Simulation summary

Calculations on Pt3TeSSe4 (P3m1) with r²SCAN+D3(BJ) yield a lattice constant a of 3.754 angstrom and a c-axis length of 15.58 angstrom.
With r²SCAN+D3(BJ), we obtain for orthorhombic silicon diselenide a lattice constant a of 5.949 angstrom, a lattice constant b of 9.660 angstrom, a c-axis length of 5.840 angstrom, a density ρ of 3.682 g/cm^3, a mean nearest-neighbour distance of 2.281 angstrom and a mean Se–neighbor distance (2 nearest neighbors) of 2.281 angstrom. In the lab, it shows a = 5.998, b = 9.669, c = 5.851 Å (diffraction, on the paper's own axes) and a density of 3.65 g/cm³.